First-principles data

Ru2MoNb3 (P4/mmm) (+1.5% uniaxial deformation along [001], cell otherwise fixed) was studied in r²SCAN, where its 589 nm reflectivity equals 64.21 %, its refractive index at 589 nm equals 4.394, its k (589 nm) equals 4.473, its refractive index at 193 nm equals 0.952 and its k (193 nm) equals 3.093.
Sn2Rh3CoSc2 (Fmmm) (uniaxial strain ∥ [100]: +1.5%) was studied in PET-OMat-S (machine-learned potential), where its energy relative to the unstrained structure equals 1.289 meV atom⁻¹ and its applied uniaxial stress (σ > 0 for tension) equals 1.695 GPa.
PCl2 (P-1) was studied in PET-OMAD-S+D3(BJ) (machine-learned potential) (remark: without LO-TO splitting), where its highest-frequency Γ mode without LO–TO splitting equals 483 cm-1.
Experimentally, VLaO3 (Pnma) has an ordered moment of 1.3 μB (for V, roughly, by neutron scattering). Within r²SCAN, VLaO3 (Imma) is found to have a largest local magnetic moment (spin contribution) of 1.493 Bohr magnetons.
TiVSi (P4/nmm) was studied in HISS (remark: doubtful: the cell is unstable against strain in DFT), where its C11 equals 206.2 GPa, its C12 equals 227.8 GPa, its C13 equals 95.24 GPa, its C33 equals 412.3 GPa and its C44 equals 117.5 GPa.
MoErN2 (R-3m) was studied in GGA-PBEsol (remark: not the ground state), where its N(E) within ~0.2 eV of EF equals 2.713 states/eV per atom, its average Fermi velocity equals 0.652 10⁵ m/s, its spin polarization P close to the Fermi level equals -89.53 % and its largest local magnetic moment (spin contribution) equals 2.494 Bohr magnetons.
Within r²SCAN, FeIrLuB2 (I-4m2) is found to have a mass per unit volume of 11.75 g cm⁻³, a mean nearest-neighbour (NN) spacing of 2.251 Å, a unit-cell edge length a of 3.718 Å, a c lattice constant of 9.089 Å and an average distance from the Lu site to its 16 nearest neighbors of 2.943 Å.
Within HSE, RhRb3ClF5 (Cm) is found to have a ΔHf of -2.35 eV per atom.
Within MACE-MPA-0 (machine-learned potential), Hf5C4O (R-3m) (remark: without LO-TO splitting) is found to have a highest-frequency Γ mode without LO–TO splitting of 654 cm-1.
Within vdW-DF2, BeMg3S4 (I-42m) is found to have a hole effective mass (harmonic mean over directions) of 0.671 m_0.
Mg2Zn6SeSTe6 (Cm) was studied in HSE, where its theoretical Eg^dir equals 2.223 eV.
Within TPSS, NiCo3Zr4Si4 (Pm) (under +2.25% shear between [010] and [001]) is found to have a N(E) within ~0.4 eV of EF of 0.692 states/eV per atom.
Within SevenNet-l3i5 (machine-learned potential), Sn2ZrHfAs2 (Ima2) is found to have an average volume per atom of 21.0 Å³ per atom.
Within OFR2, Co2NiGa3 (P4/mmm) is found to have a N(E) within ~0.2 eV of EF of 0.478 states/eV per atom.
Within HSE, NiMn4C2As (P-6m2) is found to have a magnetization M of 1.77 Bohr magnetons per atom.
Al5ScZr12N6 (P-62m) was studied in r²SCAN, where its N(E) within ~0.4 eV of EF equals 0.477 states/eV per atom.
BiSnTl (I4mm) was studied in PBEsol+D3 (remark: doubtful: it relaxed to a cell whose proportions differ from the given one's by over 8%), where its N(E) within ~0.2 eV of EF equals 0.525 states/eV per atom and its average Fermi velocity equals 9.927 10⁵ m/s.
Within GGA-PBEsol, Nb2C (P-3m1) (+2.25% (10-10) biaxial strain) is found to have a N(E) within ~0.2 eV of EF of 0.431 states/eV per atom, an average Fermi velocity of 4.749 10⁵ m/s, an energy relative to the unstrained structure of 12.48 meV atom⁻¹ and a ⟨σ∥⟩ (tension positive) of 6.556 GPa.
Ni4GeSi (P4/mmm) was studied in GGA-PBEsol, where its N(E) within ~0.2 eV of EF equals 0.361 states/eV per atom.
Nb2CrMn3Ru6 (C2/m) was studied in GGA-PBEsol, where its unit-cell edge length a equals 8.607 Å, its lattice parameter b equals 5.976 Å, its c lattice constant equals 6.727 Å, its mass per unit volume equals 10.12 g cm⁻³, its mean nearest-neighbour (NN) spacing equals 2.592 Å and its lattice parameter β (conventional cell) equals 106.9 degrees.
SnIn3Pd2Cu2 (Pmm2) was studied in MACE-MPA-0 (machine-learned potential), where its ΔHf equals -0.21 eV per atom.
MgCu4Sn-type Ni4LuMg was studied in PET-OMat-S (machine-learned potential), where its K0 equals 132 GPa.
Within HISS, AlInAuCuTe4 (I-4) (+1.6% (110) biaxial strain) is found to have a theoretical band gap of 1.03 eV.
Within PET-OMat-S (machine-learned potential), NiCuAl2 (P4/mmm) is found to have a K0 of 137 GPa.